First-principles data

ordered In0.5Ga0.5P0.5As0.5 in P3m1
functional: PBE
density: 4.807 g cm⁻³
average distance from each atom to its closest neighbor: 2.509 Å
lattice parameter a: 4.117 Å
c: 6.835 Å
mean bond length between the As site and its 4 nearest neighbours: 2.570 Å

orthorhombic zinc silicon nitride in Pna21, uniaxial strain ε = +3% along [010]
functional: PBE+D3(BJ)
hole effective mass (harmonic mean over directions): 1.125 mₑ
strain energy: 7.644 meV per atom
uniaxial stress (tension positive): 7.757 GPa

ordered Ba0.5Ca0.5HfO3 in I-42m
functional: r2SCAN
electron band mass: 0.82 mₑ

Zr2TaN3 in I4/mmm, uniaxial strain ε = +1.5% along [100]
functional: PBEsol
cell volume per atom: 11 Å^3/atom

ordered Mg0.5Zn0.5O in P3m1, P3m1 chemical order, 33% hetero-pairs
functional: optB88-vdW
cell volume per atom: 12 Å^3/atom

VMn3Hg2O8 in P-1
functional: PBE+U
enthalpy of formation: -1.7 eV/atom

gallium monophosphide (GaP) in R-3m, +1% (11-20) biaxial strain
functional: r²SCAN+D4
remark: without LO-TO splitting
ω_max(Γ): 461 cm^-1
experiment: unstrained GaP (zincblende, F-43m): highest zone-centre phonon 365 cm⁻¹ (quoted experimental phonon frequency)

Ru2Co5Ge2Si2 in P3m1
functional: MACE-MPA-0 (machine-learned potential)
cell volume per atom: 13 Å^3/atom

cubic CaZrO3 in Pm-3m
functional: r2SCAN
electron band mass: 0.53 mₑ

ordered Sn0.5Ge0.25Si0.25O2 in Pmmm
functional: MACE-MPA-0 (machine-learned potential)
min. optical phonon freq. at Γ (imag. as negative): 30.22 cm^-1

InMg2PO2 in I4/mmm
functional: PBE
D(E) averaged from about 0.2 eV below to about 0.2 eV above E_F: 0.118 states/eV per atom

GeSi2N4 in P21/m, uniaxial strain ε = +0.8% along [001]
functional: PBE
cell volume per atom: 11 Å^3/atom

Sn3Eu in P4/mmm
functional: r2SCAN
magnetic moment: 0.0 μB/atom

InBSb2 in R3m, at 3 GPa
functional: PBEsol
cell volume per atom: 24 Å^3/atom

TiSnCa2O6 in P4/mmm
functional: PBEsol
remark: doubtful
electron band mass: 0.63 mₑ

Sc3BN4 in P3m1
functional: PBE
enthalpy of formation: -1.2 eV/atom

LuNbO4 in P-4m2, at 4 GPa
functional: MACE-MPA-0 (machine-learned potential)
cell volume per atom: 11 Å^3/atom

Cr5B3 in I4/mcm, -1.2% uniaxial strain along [001]
functional: PET-OMAD-S (machine-learned potential)
strain energy: 1.672 meV per atom
uniaxial stress (tension positive): -4.925 GPa

SnS2, sheet
functional: PBE
ionization potential: 6.8 eV

Ba2CaTi3O9 in Amm2, -1.5% biaxial strain in the (001) plane
functional: PBE
electron band mass: 0.79 mₑ

RuOCl2, sheet, -1% biaxial strain in its plane
functional: PBE
min. optical phonon freq. at Γ (imag. as negative): 131.9 cm^-1

Mn2NaO3 in R-3m
functional: PBE+U
maximum local spin moment: 4.590 Bohr magnetons

titanium orthosilicate (TiSiO4) in Cmmm, +2% equibiaxial strain in (001), other strain components zero
functional: HSE06
calculated E_g: 2.6 eV

wurtzite boron nitride, -0.8% (11-20) biaxial strain
functional: HSE06@PBE
calculated E_g: 6.5 eV
experiment: unstrained BN (phase not stated): band gap 6.4 eV (300 K, indirect)

ordered InGa0.5Al0.5O3 in R3
functional: PBE+D3
cell volume per atom: 11 Å^3/atom

Co3PdPt2 in P3m1
functional: MACE-MPA-0 (machine-learned potential)
elastic stiffness coefficient c44: 66.35 GPa
Poisson's ratio from the Hill-averaged bulk and shear moduli: 0.324
v_L (polycrystal): 4.877 km s⁻¹
polycrystalline shear wave velocity: 2.487 km s⁻¹
elastic Debye temperature θ_D: 346.9 K

Ni in Im-3m
functional: PBE
D(E) averaged from about 0.2 eV below to about 0.2 eV above E_F: 1.577 states/eV per atom
average v_F: 2.785 10⁵ m/s
spin polarization near E_F: -63.43 %
maximum local spin moment: 0.586 Bohr magnetons
experiment: Ni (Fm-3m): ordered moment 0.6 μB (for Ni, reduced to saturation at 0 K)

Ti8CN3 in P2/m
functional: PBEsol
calculated E_g: 0.0 eV

InSc2N3 in I4/mmm
functional: PBE
min. optical phonon freq. at Γ (imag. as negative): 130.8 cm^-1

alpha-manganese monosulfide
functional: r²SCAN+rVV10
remark: not the ground state
cell volume per atom: 18 Å^3/atom
experiment: volume 17.82 Å³/atom (diffraction)

anatase-type ZrO2 in I41/amd
functional: r2SCAN
remark: without LO-TO splitting
ω_max(Γ): 619 cm^-1
experiment: ZrO2 (monoclinic, P21/c): highest zone-centre phonon 753 cm⁻¹ (powder, Raman spectroscopy)

B1 yttrium monoarsenide
functional: AM05
remark: without LO-TO splitting
ω_max(Γ): 188 cm^-1